Cu<sub>2</sub>In<sub>2</sub>Sb (100) (space group C2/m), 12.8 Å film
functional: DFT (PBEsol)
surface energy: 0.57 J/m2

Y6CoCu5 (space group C2/m)
functional: HSE06 hybrid DFT
density of states within about 0.4 eV of the Fermi level: 0.555 states/eV per atom

Nb5Mo4Fe (space group P4/mmm)
functional: r2SCAN meta-GGA
remark: doubtful: it includes the strain energy of another functional's geometry
energy of formation: -0.07 eV/atom

Ta<sub>3</sub>Nb<sub>3</sub>AsP<sub>5</sub> (space group P1), W-for-Ta substitution (W<sub>Ta</sub>) (next to 4 As and 2 P), 1 in 12
functional: r2SCAN meta-GGA
calculated gap between filled and empty levels: 0.000 eV

Be<sub>6</sub>Nb<sub>8</sub>V (space group P1), close pair
functional: HISS
remark: doubtful: it includes the strain energy of another functional's geometry
interaction energy of the pair (negative for attraction): 0.357 eV

ZrNbAlC (space group P-6m2)
functional: DFT (PBEsol)
remark: without LO-TO splitting
top optical phonon: 616 cm-1

La<sub>3</sub>Y<sub>2</sub>LuO<sub>9</sub> (space group P3m1), neutral La monovacancy (V<sub>La</sub>) (site 2 of 3), 30-atom cell, from the pure elements
functional: r2SCAN+D3(BJ)
defect formation energy: 12.34 eV

PdAu9Ag2 (space group P4/mmm)
functional: DFT (PBEsol)
density of states within about 0.4 eV of the Fermi level: 0.304 states/eV per atom

AcFePb<sub>2</sub>O<sub>6</sub> (space group R3)
functional: HSE06 hybrid DFT
calculated widest gap near the Fermi level: 1.909 eV
calculated gap between filled and empty levels: 1.909 eV
largest spin moment on one atom: 4.206 μB

Sr<sub>2</sub>MgRh<sub>4</sub>Ge<sub>3</sub> (space group P-4m2), neutral Ge-on-Rh antisite (Ge<sub>Rh</sub>) (site 2 of 3), 30-atom cell, from the pure elements
functional: DFT (PBEsol)
defect formation energy: 1.68 eV

VMn<sub>3</sub>Se<sub>6</sub> (space group R3), Co-for-Mn substitution (Co<sub>Mn</sub>) (site 2 of 3), 1 in 9
functional: AM05
remark: not the ground state; doubtful
density of states within about 0.4 eV of the Fermi level: 0.817 states/eV per atom
spin polarisation near the Fermi level: -9.00 %
net spin moment of the cell: 20.56 μB
largest spin moment on one atom: 2.898 μB

TiNbMoCo (space group F-43m), Ni-for-Co substitution (Ni<sub>Co</sub>), 1 in 8
functional: DFT (PBEsol)
density of states within about 0.4 eV of the Fermi level: 0.773 states/eV per atom

Hf<sub>2</sub>TaIr (110) (space group P4/mmm), 9.2 Å film
functional: DFT (PBEsol)
work function: 4.20 eV

FePtPdNi (space group Amm2), neutral Pt-on-Ni antisite (Pt<sub>Ni</sub>) (site 1 of 2), 32-atom cell, from the pure elements
functional: SevenNet-l3i5 (machine-learned potential)
defect formation energy: -0.04 eV

Y<sub>4</sub>PtGa<sub>12</sub> (space group Im-3m), In-for-Ga substitution (In<sub>Ga</sub>) (12-fold site), 1 in 24
functional: HSE06 hybrid DFT
density of states within about 0.4 eV of the Fermi level: 0.197 states/eV per atom

Ru<sub>2</sub>CoNi<sub>2</sub>Al<sub>5</sub> (110) (space group P4/mmm), 4.2 Å film
functional: r2SCAN meta-GGA
remark: doubtful
density of states within about 0.2 eV of the Fermi level: 0.665 states/eV per atom

LaSnSe (100) (space group I4/mmm), 6.3 Å film
functional: DFT (PBEsol)
surface energy: 0.92 J/m2

Cu<sub>6</sub>InO<sub>8</sub>Cl (space group Fm-3m), neutral interstitial H (H<sub>i</sub>), 32-atom cell, from the pure elements
functional: r2SCAN meta-GGA
defect formation energy: -0.22 eV

corundum-type V2O3 (space group R-3c), (11-20) surface, 7.2 Å film
functional: r2SCAN+D3(BJ)-ATM
remark: doubtful: the result may owe much to the strain of another method's geometry
calculated band gap: 0.00 eV
measured: bulk V2O3 (C2/c): band gap 0.6 eV (at an unstated temperature)

SrCuBiS<sub>3</sub> (space group P2<sub>1</sub>/m)
functional: r2SCAN meta-GGA
volume: 23.7 Å³/atom

thortveitite-type lutetium disilicate, Ta-for-Lu substitution (Ta<sub>Lu</sub>), 12.5% Ta
functional: mBEEF
net spin moment of the cell: 2 μB
largest spin moment on one atom: 1.448 μB

cobalt phosphoselenide (space group Pca2<sub>1</sub>), As-for-P substitution (As<sub>P</sub>), 1 in 8
functional: MS0
remark: doubtful: it includes the strain energy of another functional's geometry
substitution energy: 0.21 eV

ZrVO<sub>4</sub> (space group P2/c)
functional: r2SCAN meta-GGA
calculated widest gap near the Fermi level: 1.472 eV
calculated gap between filled and empty levels: 0.291 eV

zinc tin trioxide (space group Pnc2)
functional: HSE06 hybrid DFT
calculated smallest direct gap: 2.914 eV
measured: ZnSnO3 (R-3): band gap 3.7 eV (powder, optical absorption)

CuAg<sub>6</sub>Pd<sub>5</sub>Sn<sub>4</sub> (space group Fmm2)
functional: BLYP
remark: doubtful: it includes the strain energy of another functional's geometry
energy of formation: 0.01 eV/atom

YIr<sub>2</sub> (space group P6<sub>3</sub>/mmc), Ta-for-Y substitution (Ta<sub>Y</sub>), 25% Ta
functional: r2SCAN+SOC
density of states within about 0.4 eV of the Fermi level: 0.684 states/eV per atom

Rb<sub>2</sub>PBr<sub>5</sub> (100) (space group I4mm), 11.6 Å film
functional: DFT (PBEsol)
surface energy: 0.11 J/m2

Ge<sub>2</sub>Bi<sub>2</sub>Te<sub>5</sub> (space group P1), neutral Bi-on-Te antisite (Bi<sub>Te</sub>) (site 5 of 10), 36-atom cell, from the pure elements
functional: DFT (PBEsol)
defect formation energy: 0.94 eV

MgSc2Hf (space group R-3m), (10-10) surface, 5.5 Å film
functional: r2SCAN meta-GGA
density of states within about 0.2 eV of the Fermi level: 1.396 states/eV per atom

Y<sub>2</sub>AgGa<sub>9</sub> (space group P4/mmm), neutral Ga monovacancy (V<sub>Ga</sub>) (site 2 of 4), 24-atom cell, from the pure elements
functional: PET-OMat-S (machine-learned potential)
defect formation energy: 1.03 eV

AuGaBrI3 (space group P1), sheet, 1 layer
functional: PET-OMat-S+D3(BJ) (machine-learned potential)
cleavage energy: 0.24 J/m2

MgTe (space group F-43m), Hf substituting for Mg, 1 in 16
functional: r2SCAN+D3(BJ)-ATM
net spin moment of the cell: 2 μB
largest spin moment on one atom: 1.134 μB